compound & symmetry & case & method & V/N [Å³ per atom] & measured \\
\hline
zinc-blende AlAs & F-43m & -1.5% uniaxial strain along [110] & GFN1-xTB (tight binding) & 21.6 & unstrained AlAs (F-43m): volume = 22.67 Å³/atom (diffraction) \\
ilmenite-type ZnTiO$_{3}$ & - & - & PBEsol & 10.3 & - \\